1. alpha-GaPO4 [P3121]: HSEsol calculated smallest direct gap 6.849 eV; vs observed: band gap 7.1 eV
2. tetragonal perovskite NO₂SrTa: HSE06@PBE calculated smallest direct gap 2.246 eV; vs observed: optical gap 2.2 eV (perovskite, diffuse reflectance)
3. RuTeTi [F4̄3m, cubic]: GW (G0W0@PBE) calculated smallest direct gap 1.176 eV
4. TeGeO4 [Cmmm]: PBE+D3 calculated smallest direct gap 1.652 eV
5. AlAs₃Ga₂In₃P₃ [P31m, trigonal], -1% biaxial strain in the (0001) plane: HSEsol calculated smallest direct gap 0.643 eV
6. Mg2Sn3O5 [Imm2]: r²SCAN calculated smallest direct gap 2.149 eV
7. Ga3AlN4 [P3m1], +2.4% biaxial strain in the (10-10) plane: GGA-PBEsol calculated smallest direct gap 1.887 eV; vs observed: Ga3AlN4 (alloy, P63mc): band gap 3.95 eV (film, 106 nm, 300 K, spectroscopic ellipsometry)
8. O₅Ta₂ [I4/mmm, tetragonal], at 2.5 GPa: HSE06@PBE calculated smallest direct gap 3.522 eV; vs observed: O5Ta2 (Amm2) at ambient pressure: band gap 4.0 eV (powder, diffuse reflectance)
9. AlInP₂ [P3m1, trigonal]: HSE06@PBE calculated smallest direct gap 2.392 eV; vs observed: Al0.5In0.5P (alloy, F-43m): smallest direct gap 2.61 eV (film, 6e+17 carriers per cm³, p-type cladding layer in laser structure, photoreflectance)
10. BrClInNa [P4mm, tetragonal]: r²SCAN calculated smallest direct gap 3.014 eV
11. GaN₂Y [P3m1, trigonal]: HSEsol calculated smallest direct gap 2.118 eV
12. O₈Ti₃Zr [C222, orthorhombic], +2.4% shear strain between [100] and [010]: GGA-PBE (remark: doubtful: the cells may differ in a second way, such as a distortion that only some of them made, so their differences needn't come from the stated change) calculated smallest direct gap 2.296 eV
13. 4H-Si [P63/mmc]: HSE calculated smallest direct gap 2.087 eV; vs observed: Si (Fd-3m): smallest direct gap 3.4 eV (298 K, at Γ)
14. HfN₂OZr [Cm, monoclinic], +3% biaxial strain in the (010) plane: HSE06@PBE calculated smallest direct gap 3.208 eV
15. NaCuSe [P4/nmm], +0.8% biaxial strain in the (110) plane: mBJ calculated smallest direct gap 1.288 eV
16. Bi₂O₂Se [I4/mmm, tetragonal], +1.5% uniaxial strain along [001], other dimensions held: r2SCAN+D4 calculated smallest direct gap 1.651 eV